TiSn3S4Se4 (space group C2, no. 5), Cl_Se (site 1 of 2), 1 out of 8 by HSE => computed largest energy gap near the Fermi level 0.892 eV, computed energy of the lowest unoccupied state relative to the highest occupied state 0.000 eV
β-TeO3, Ta_Te, 1 out of 8 by HSE => computed largest energy gap near the Fermi level 2.874 eV, computed energy of the lowest unoccupied state relative to the highest occupied state 0.000 eV, total spin moment ms of the cell 1 Bohr magnetons, largest local spin magnetic moment μ_spin 0.068 Bohr magnetons [observed: undoped TeO3 (VF3-type rhombohedral (phase I, beta-TeO3), R-3c): band gap 3.25 eV (powder)]
Ti2SnPtS8 (space group P3m1, no. 156), Pt_Ti^{0} (site 1 of 2), 36-atom supercell by HSE => computed largest energy gap near the Fermi level 0.977 eV, computed energy of the lowest unoccupied state relative to the highest occupied state 0.977 eV
KThCuS3 (space group Cmcm, no. 63) by r²SCAN+D4 => computed largest energy gap near the Fermi level 2.260 eV, computed energy of the lowest unoccupied state relative to the highest occupied state 2.260 eV [observed: band gap 2.95 eV (optical measurement)]